compound; symmetry; case; experimental value; method; result
ZrTi3Se8; R-3m, rhombohedral; -; -; r2SCAN+rVV10; "lattice parameter along the a axis 7.226 Å; c 18.90 Å; mass density 5.052 g/cm³; mean nearest-neighbor separation 2.575 Å"
Nb2MoWPt2Al10; Fmm2, orthorhombic; pressure: 2.5 GPa; -; r2SCAN; "lattice parameter along the a axis 7.378 Å; lattice parameter b 7.523 Å; c 17.34 Å; mass density 7.766 g/cm³; mean nearest-neighbor separation 2.642 Å; distance from tungsten to the closest atom in its first coordination shell 2.648 Å"
AgInSnTe4; I-4, tetragonal; -; -; HSE06; "lattice parameter along the a axis 6.318 Å; c 12.33 Å; mass density 5.748 g/cm³; mean nearest-neighbor separation 2.785 Å"
Nb2Si3C5; I-4m2, tetragonal; under biaxial strain of -1.2% in the (001) plane; -; r2SCAN; "lattice parameter along the a axis 3.157 Å; c 23.48 Å; mass density 4.685 g/cm³; mean nearest-neighbor separation 1.941 Å; distance from carbon to the closest atom in its first coordination shell 1.892 Å; longest C bond length in the first coordination shell 2.094 Å"
Sn2H2Cl4; P21/c, monoclinic; pressure: 1 GPa; -; r2SCAN+rVV10; "lattice parameter along the a axis 7.429 Å; lattice parameter b 6.025 Å; c 8.485 Å; mass density 3.486 g/cm³; mean nearest-neighbor separation 2.020 Å; distance from hydrogen to the closest atom in its first coordination shell 1.695 Å"
ZnHg4Se2Te3; I-4m2, tetragonal; -; -; r2SCAN; "lattice parameter along the a axis 4.477 Å; c 31.67 Å; mass density 7.368 g/cm³; mean nearest-neighbor separation 2.705 Å; distance from selenium to the closest atom in its first coordination shell 2.704 Å; longest Se bond length in the first coordination shell 2.705 Å"
C10H9BrClNO2; P21; at 8 GPa; C10H9BrClNO2 (P21): a = 5.928, b = 7.668, c = 11.353 Å (single crystal, 110 K, single-crystal X-ray diffraction, on the paper's own axes); HSE06+D3; "lattice parameter along the a axis 5.429 Å; lattice parameter b 6.973 Å; c 10.71 Å; mass density 2.391 g/cm³; mean nearest-neighbor separation 1.186 Å; distance from carbon to the closest atom in its first coordination shell 1.076 Å"
LaPd2Al2; P4/nmm, tetragonal; under biaxial strain of +1% in the (001) plane; unstrained LaPd2Al2 (tetragonal CaBe2Ge2 type, P4/nmm): a = 4.439, c = 9.915 Å (powder X-ray diffraction); PBEsol; "lattice parameter along the a axis 4.432 Å; c 9.847 Å; mass density 6.965 g/cm³; mean nearest-neighbor separation 2.658 Å; distance from aluminum to the closest atom in its first coordination shell 2.474 Å; longest Al bond length in the first coordination shell 2.544 Å"
Tl4MnSnF12; R-3m; at 8 GPa; -; PBEsol; "lattice parameter along the a axis 5.644 Å; c 27.51 Å; mass density 8.002 g/cm³; mean nearest-neighbor separation 2.090 Å; distance from fluorine to the closest atom in its first coordination shell 1.813 Å; longest F bond length in the first coordination shell 1.971 Å"
alpha-quartz silicon(IV) oxide; -; -; a = 4.913 Å (low quartz (α-quartz)), density = 2.65 g/cm³ (α-quartz (low quartz)); PBEsol; "lattice parameter along the a axis 4.958 Å; c 5.453 Å; mass density 2.578 g/cm³; mean nearest-neighbor separation 1.621 Å; shortest Si nearest-neighbor distance 1.621 Å"
Cr8Al; I4/mmm, tetragonal; uniaxial strain ∥ [001]: -1%; -; r2SCAN; "lattice parameter along the a axis 8.585 Å; c 2.801 Å; mass density 7.126 g/cm³; mean nearest-neighbor separation 2.400 Å; distance from chromium to the closest atom in its first coordination shell 2.310 Å; longest Cr bond length in the first coordination shell 2.994 Å"
brownmillerite-type C2A; -; pressure: 4 GPa; "Ca2Al2O5 (Ima2): a = 14.469 Å (powder, Rietveld refinement, on the paper's own axes); Ca2Al2O5 (Ima2) at ambient pressure: density = 3.481 g/cm³ (X-ray density)"; HSE06; "lattice parameter along the a axis 14.27 Å; lattice parameter b 5.369 Å; c 5.187 Å; mass density 3.578 g/cm³; mean nearest-neighbor separation 1.909 Å; distance from oxygen to the closest atom in its first coordination shell 1.738 Å"
columbium; Fd-3m, cubic; -; Nb (bc cubic, Im-3m): density = 8.57 g/cm³ (293 K); r2SCAN; "lattice parameter along the a axis 7.655 Å; mass density 8.253 g/cm³; mean nearest-neighbor separation 2.862 Å"
Mg2SeTe; Cm, monoclinic; P3m1 ordered phase; -; HSE06; "lattice parameter along the a axis 4.392 Å; c 7.132 Å; mass density 3.556 g/cm³; mean nearest-neighbor separation 2.631 Å"
Hg3TeSe2; Cmc21, orthorhombic; -; -; r2SCAN; "lattice parameter along the a axis 13.40 Å; lattice parameter b 7.724 Å; c 7.327 Å; mass density 7.773 g/cm³; mean nearest-neighbor separation 2.713 Å; distance from selenium to the closest atom in its first coordination shell 2.687 Å"
PbSi5Ge6; P3m1, trigonal; pressure: 0.5 GPa; -; r2SCAN; "lattice parameter along the a axis 3.966 Å; c 19.93 Å; mass density 4.791 g/cm³; mean nearest-neighbor separation 2.424 Å; distance from germanium to the closest atom in its first coordination shell 2.386 Å; longest Ge bond length in the first coordination shell 2.614 Å"